GeSi11 (space group Cm), (001) plane strained biaxially by +3.6% / HSE06@PBE / theoretical band gap 0.66 eV
Ag-Au compound Ag3Au (space group Cmmm), lattice parameters set to Ag3In values / PBEsol / theoretical band gap 0.00 eV
InGa2AlO6 (indium gallium aluminum oxide) (space group Cm), ε_biax = +1.5% in the (100) plane, all other strains zero / PBE0@PBE / theoretical band gap 4.29 eV
AuAlAsCl (space group R3m) / GW (G0W0 from PBE) / theoretical band gap 1.83 eV
Sc3AlN4 (scandium aluminum nitride) (space group Pm), lattice parameters set to In3AlN4 values / PBEsol / theoretical band gap 2.86 eV
Pb2HfZrO6 (lead hafnium zirconium oxide) (space group P4mm) / HSE06@PBE / theoretical band gap 3.26 eV
NaSr2Ta3O10 (sodium strontium tantalum oxide) (space group P4/mmm) / B3LYP / theoretical band gap 3.89 eV
LaPtInSi2 (space group Pmm2) / PBE / theoretical band gap 0.00 eV
LuAlGa2O6 (lutetium aluminum gallium oxide) (space group Cm) / PBEsol0 / theoretical band gap 5.02 eV
HfZrS4 (hafnium zirconium sulfide), free-standing 2D crystal, biaxially strained in plane by +3% / HSE06 / theoretical band gap 2.30 eV
YGe2SbTe5 (space group P3m1), lattice parameters set to ScGe2SbTe5 values / r²SCAN / theoretical band gap 0.49 eV
γ′-Fe4N (space group Pm-3m), spins ferromagnetic / PBE / theoretical band gap 0.00 eV
MgGeSb2 (space group Pna21) / r2SCANh / theoretical band gap 1.12 eV
TiSiO4 (space group P21/c), lattice parameters set to GeSiO4 values / PBE / theoretical band gap 1.62 eV
cubic BaZrO3, ε_biax = +2.4% in the (110) plane, all other strains zero / GW (G0W0 from PBE) / theoretical band gap 4.31 eV; vs observed: unstrained BaZrO3 (cubic perovskite, Pm-3m): band gap = 5.3 eV
beta′-AuZn, pressure: 15 GPa / r²SCAN / theoretical band gap 0.00 eV; vs observed: AuZn (CsCl type, Pm-3m) at ambient pressure: band gap = 0 eV (a metal, no gap)
RbKCa2F6 (space group Fm-3m), +3% uniaxial strain along [001] / PBEsol / theoretical band gap 6.19 eV
orthorhombic ZnSb (space group Pbca) / LDA (remark: doubtful: the gap is so narrow that the bands may be crossed or inverted) / theoretical band gap 0.07 eV; vs observed: band gap = 0.5 eV (orthorhombic, indirect)
hexagonal NiS, (11-20) plane strained biaxially by +1.2% / PBEsol / theoretical band gap 0.00 eV; vs observed: unstrained NiS (hexagonal NiAs-type, low-temperature phase, P63/mmc): band gap = 0.15 eV (single crystal, optical reflectivity)
GaAlSb2 (space group P3m1), -1.5% biaxial strain in the (11-20) plane / PBE0 / theoretical band gap 1.21 eV
Zr3Fe4Sb2 (zirconium iron antimonide) (space group P-62m), uniaxially strained by +1.5% along [11-20] / PBE / theoretical band gap 0.00 eV
skippenite (Bi2Se2Te) / rev-vdW-DF2 / theoretical band gap 0.52 eV; vs observed: Bi2Se2Te (alloy, R-3m): band gap = 0.25 eV (ARPES at 10-80 K)
Ni-Ru compound NiRu (space group R-3m), (0001) plane strained biaxially by +2.4% / PBE / theoretical band gap 0.00 eV
GaAlAsSb (space group R3m), ε_biax = +2% in the (0001) plane, all other strains zero / HSE06@PBE / theoretical band gap 0.63 eV
cubic ZnTe / HSE06@PBE / theoretical band gap 2.20 eV; vs observed: band gap = 2.26 eV (cubic, 300 K)
Ti-Pt-Al compound TiPt4Al (space group F-43m) / r²SCAN / theoretical band gap 0.00 eV
YScInN3 (space group P3m1) / AM05 / theoretical band gap 1.12 eV
LaSb3O8 (space group Cm) / WC / theoretical band gap 1.47 eV
BiS2 (bismuth sulfide) (space group C2/m) / PBE+D3(BJ) / theoretical band gap 1.00 eV; vs observed: optical gap = 1.1 eV (at an unstated temperature, by UV-Vis-NIR spectroscopy)
L12 PdFe3, ferromagnetic / LDA / theoretical band gap 0.00 eV
SnPtS4 (tin platinum sulfide) (space group P-3m1), lattice parameters set to SnPtSe4 values / LDA / theoretical band gap 0.30 eV
NbMoO5 (niobium molybdenum oxide) (space group Amm2), pressure: 6 GPa / HSEsol / theoretical band gap 0.00 eV